DFT results

When ordered Mg0.25Zn0.75O (space group Amm2, No. 38) (+1.5% [001] uniaxial strain) is calculated with DFT (PBE), the longest distance from O to its first shell of neighbours is 2.053 Å and the mean transverse strain is -0.416 %. When GeSSe (space group P1, No. 1) is calculated with DFT-LDA (remark: doubtful: it includes the strain energy of another functional's geometry), the energy of formation is -0.28 eV per atom. We ran HSE06@PBE on HfSnO4 (space group P4/mmm, No. 123) (12 GPa) and found that its calculated smallest direct gap is 2.821 eV. In experiments on unstrained GaP (F-43m), the volume is 20.24 Å³/atom (diffraction). When GaP (space group R-3m, No. 166) (+1% equibiaxial strain in (11-20)) is calculated with GFN1-xTB (tight binding), the volume is 23.9 Å³ per atom. When Sn2SbI (space group P-6m2) is calculated with PET-OMAD-S (machine-learned potential), the lowest optical phonon at the zone centre (negative if imaginary) is 49.10 cm⁻¹. We ran PET-OMAD-S (machine-learned potential) on wurtzite ZnTe (space group P63mc, No. 186) and found that its elastic constant C44 is 19.92 GPa. When YFeO3 (space group P63/mmc, No. 194) (AFM, alternating (0001) planes) is calculated with TPSS, the largest spin moment on one atom is 3.812 μB. We ran SevenNet-0 (machine-learned potential) on ordered ScIn0.5Ga0.5O3 (space group R3, No. 146) (-2% [0001] uniaxial strain) and found that its energy relative to the unstrained cell is 2.493 meV/atom and its uniaxial stress, positive in tension is -3.346 GPa. Measurements on AgGa (Pm-3m) find a volume of 15.94 Å³/atom (diffraction). We ran DFT (PBEsol) on AgGa (space group Pm-3m, No. 221) and found that its volume is 16.9 Å³ per atom. We ran optB88-vdW on Sb4PI (space group P4mm, No. 99) and found that its volume is 31.0 Å³ per atom. When ordered Mg0.5Zn0.5 (space group P63/mmc, No. 194) (under uniaxial strain of +2.4% in the [0001] direction, other dimensions fixed) is calculated with DFT (PBE) (remark: doubtful), the energy relative to the unstrained cell is 1.525 meV/atom. When In4PAs2Sb (space group P3m1) (P3m1 order with 30% unlike pairs) is calculated with r2SCAN meta-GGA, the energy of formation is -0.31 eV per atom. We ran PET-OMAD-S (machine-learned potential) on TlGaBi2 (space group P4/mmm) (+1% biaxial strain in the (001) plane) and found that its volume is 27.7 Å³ per atom. In experiments on SiC (phase not stated), the bulk modulus is 213.1 GPa (ceramic, hot-pressed, sample density 3.177 g/cm3, ultrasonic). When SiC (space group C2/m, No. 12) is calculated with r2SCAN meta-GGA, the bulk modulus is 201 GPa. When Mg3InGaO6 (space group R3m, No. 160) is calculated with MACE-MPA-0 (machine-learned potential), the volume is 12.2 Å³ per atom. When SnPt2Sb2Te6 (space group R3m, No. 160) (-2% equibiaxial strain in (0001)) is calculated with rev-vdW-DF2, the volume is 27.3 Å³ per atom. We ran MACE-MPA-0 (machine-learned potential) on ZrVN2 (space group P4/mmm, No. 123) and found that its elastic constant C44 is 82.00 GPa, its Poisson's ratio (Hill average) is 0.309, its longitudinal speed of sound in a polycrystal is 7.448 km/s, its transverse speed of sound in a polycrystal is 3.916 km/s and its elastic Debye temperature is 590.6 K. We ran GW (G0W0 from PBEsol) on Sr2TlAsI2 (space group P-6m2, No. 187) (+2.25% biaxial (0001) strain at constant perpendicular cell length) and found that its calculated band gap is 1.05 eV. When Bi2TiAlO6 (space group P4/mmm, No. 123) is calculated with AM05 (remark: doubtful: it includes the strain energy of another functional's geometry), the energy of formation is -1.97 eV per atom. We ran r2SCAN meta-GGA on Y2SnSiO7 (space group Cm, No. 8) (at the lattice parameters of Y2GeSiO7) and found that its hole mass (harmonic mean over directions) is 3.799 m_e. When ordered CsCuCl1.5Br1.5 (space group Cm, No. 8) is calculated with PET-OMat-S (machine-learned potential), the volume is 31.1 Å³ per atom. When InGaAlP3 (space group P3m1, No. 156) (P3m1-type order, 33% pairs of dissimilar atoms) is calculated with DFT (PBE), the volume is 22.6 Å³ per atom. We ran DFT-LDA on B19 TiPd (+4.5% [010] uniaxial strain) and found that its density of states within about 0.2 eV of the Fermi level is 1.443 states/eV per atom, its mean Fermi velocity is 2.531 10⁵ m/s, its energy relative to the unstrained cell is 19.63 meV/atom and its uniaxial stress, positive in tension is 7.219 GPa. When FeAlO3 (space group R32, No. 155) (4 GPa) is calculated with DFT (PBEsol), the lattice constant a is 4.857 Å, the lattice constant c is 13.22 Å, the density is 4.826 g/cm³, the mean distance to the nearest neighbour is 1.873 Å, the shortest distance from O to its first shell of neighbours is 1.844 Å and the longest distance from O to its first shell of neighbours is 1.989 Å.